DFT results

Calculations on Co2LuB6 (space group Immm) with DFT-r2SCAN yield a density ρ of 7.69 g/cc, a signed distance to the hull of all other phases (positive above) of 47 meV atom⁻¹, a cohesion energy of 6.10 eV/atom and a density of states at the Fermi level of 0.25 per eV per atom.
Calculations on Co5Ti3B2 (space group P4/mbm) with DFT-r2SCAN yield a density ρ of 7.06 g/cc, a signed distance to the hull of all other phases (positive above) of 15 meV atom⁻¹ and a density of states at the Fermi level of 0.38 per eV per atom.
With DFT-r2SCAN, we obtain for B2AsP (space group Pna21) a density ρ of 4.19 g/cc, a signed distance to the hull of all other phases (positive above) of 28 meV atom⁻¹ and a cohesion energy of 4.94 eV/atom.
With DFT-PBEsol, we obtain for MnTiLiH6 (space group F-43m) a net magnetization of 0.00 μB per atom.
With DFT-HSE06, we obtain for FeK2CsH6 (space group I4/mmm) a calculated electronic band gap of 3.08 eV.
With r²SCAN+rVV10, we obtain for NaRbS (space group P63/mmc) an E_form of -1.23 eV/atom.
Calculations on Rb3Mo2Cl9 (space group P63/mmc) with r²SCAN+rVV10 yield an atomic volume of 26.4 A^3/atom. In the lab, it shows a volume of 27.00 Å³/atom (diffraction).
Calculations on Al6Co2BaSi3 (space group P6/mmm) with DFT-r2SCAN yield a density ρ of 4.17 g/cc, a cohesion energy of 4.24 eV/atom and a density of states at the Fermi level of 0.37 per eV per atom.
With DFT-r2SCAN, we obtain for Ru4ReB5 (space group Amm2) an E_form of -0.32 eV/atom.
Calculations on Sr2YNbO6 (space group Fm-3m) with DFT-r2SCAN yield an atomic volume of 14.5 A^3/atom. Experimentally, Sr2YNbO6 (P21/c) has a volume of 14.05 Å³/atom (293 K, diffraction).
Calculations on monoclinic silver antimony sulfide (space group C2/c) with r²SCAN+D4 yield a density ρ of 5.20 g/cc and a signed distance to the hull of all other phases (positive above) of -7 meV atom⁻¹. Measurements on AgSbS2 (C2/c) find a density of 5.25 g/cm³ (miargyrite).
With r²SCAN+rVV10, we obtain for elpasolite HoNaRb2F6 a density ρ of 4.71 g/cc.
Calculations on cubic perovskite CoAgF3 with r²SCANh yield an electronic band gap (r2SCANh hybrid meta-GGA) of 1.34 eV.
With DFT-r2SCAN, we obtain for LuAuSn (space group P63mc) an E_form of -0.83 eV/atom.
With DFT-r2SCAN, we obtain for Fe5Si2P (space group I4/mcm) a highest magnetic moment on any atom of 2.27 Bohr magnetons, a magnetisation μ0M of 1.31 T, an absolute spin polarisation at the Fermi level of 61 % and an E(lowest non-FM order) − E(FM) of 26 meV per magnetic atom.
Calculations on Y2CaBaO5 (space group Cmcm) with DFT-PBE yield an atomic volume of 15.8 A^3/atom.
With PBEsol+DMFT at 600 K with a fixed double counting, we obtain for manganese ditelluride (space group P-3m1) (double counting: fixed, kelvin: 600) a share of the density of states projected onto magnetic ions at the poorer gap edge in dynamical mean-field theory (0 if there is no gap or a wide band sets it) of 0.0 %.
Calculations on Cd3LiKS4 (space group R3m) with HSEsol yield an E_form of -0.96 eV/atom.
With DFT-PBE, we obtain for Ni2Ta (space group Fddd) an E_form of -0.27 eV/atom.
With r²SCAN+U, we obtain for CuCoMnF6 (space group C2/c) an atomic volume of 11.8 A^3/atom.
With r²SCAN+U, we obtain for ScMoO7P (space group R3) an atomic volume of 17.6 A^3/atom.
With r²SCAN+U, we obtain for TcTiMg2O6 (space group R3) a net magnetization of 0.00 μB per atom.
With DFT-PBE, we obtain for ReLi5O6 (space group C2/m) an E_form of -1.99 eV/atom.
With a study of an altermagnet's splitting in HSE06 (with r²SCAN+U's k-mesh correction), we obtain for PtNiO3 (space group R3c) (remark: from a coarse k-mesh) an average altermagnetic spin splitting (HSE06) of 0.024 eV.